Ca4PdO6 (R-3c); the Bethe-Salpeter equation for an X-ray absorption spectrum (on r2SCAN's bands); cross-section at the first peak of the O K edge by the Bethe-Salpeter equation 2.11 Mb
Sc2In4O9 (P-3c1); r2SCAN+rVV10; density 6.23 g/cm³; energy above competing phases 38 meV/atom; cohesive energy 5.50 eV/atom
tetragonal Pd2LaGeSb (No. 129); r2SCAN+rVV10; calculated band gap 0.00 eV
orthorhombic Sn2Na2Se5(010) (No. 61); r2SCAN; surface energy 0.26 J/m²
tetragonal BiZrSc (No. 139); r2SCAN; shear modulus 35 GPa; Young's modulus 92 GPa
FeGe2 (I4/mcm); r2SCAN, from the optical spectrum; plasma energy of the free electrons 2.32 eV
CaSi2O5 (P-1); HSE06; calculated band gap 6.94 eV
triclinic Bi10Ca2O17 (No. 1); Meep, on r2SCAN+rVV10 with the gap of HSE06; efficiency of a flat lens's zone at 633 nm 50.8 %
tetragonal AlMg2CuS4 (No. 121); HSE06; calculated least direct gap 3.48 eV
half-Heusler MgLiSb (No. 216); r2SCAN; magnetic moment 0.00 μB per atom
rhombohedral ScRbPo2(10-17) (No. 166); r2SCAN; surface energy 0.28 J/m²
A15 V3As; r2SCAN, with independent particles; film's extinction coefficient k at 193 nm 1.93; film's refractive index n at 193 nm 2.03
tetragonal TlInTe2 (I4/mcm); r2SCAN; density 6.99 g/cm³; energy above competing phases -72 meV/atom; cohesive energy 2.75 eV/atom
monoclinic Th4Ce3O14 (No. 12); r2SCAN; formation energy -3.98 eV per atom
GaSiO3 (P-31m); r2SCAN+rVV10; density 4.26 g/cm³; energy above competing phases 45 meV/atom; cohesive energy 5.75 eV/atom
rhombohedral Bi3SrO6 (No. 148); PBEsol; volume 16.5 Å³ per atom
orthorhombic HfCs2S3 (No. 63); r2SCAN+rVV10; shear modulus 12 GPa; Young's modulus 33 GPa
monoclinic Sn4SbSe7 (No. 8); PBEsol; formation energy -0.34 eV per atom
hexagonal Bi2RuZr6 (No. 189); r2SCAN; magnetic moment 0.00 μB per atom
BiZrO4 (P-1); G0W0 from r2SCAN (with r2SCAN's spin-orbit coupling added); calculated least direct gap by G0W0 with spin-orbit coupling 2.32 eV; calculated excess of the least direct gap over the band gap by G0W0 with spin-orbit coupling 0.00 eV
rhodonite (MnSiO3) (No. 2); r2SCAN+U; volume 11.7 Å³ per atom; vs measured: volume 11.60 Å³/atom (diffraction)
MnGa2S4 (I-4), (110) surface; r2SCAN (remark: may be polar); surface energy 0.69 J/m²
orthorhombic TaYN2 (No. 62); r2SCAN; phonon-limited resistivity at 300 K along the best direction 49.10 μΩ cm
tetragonal Au4GeO4 (No. 86); phonons at Γ and the response to a field (r2SCAN); static permittivity, as AMSET was given it 8.7; polar phonon's effective energy 48 meV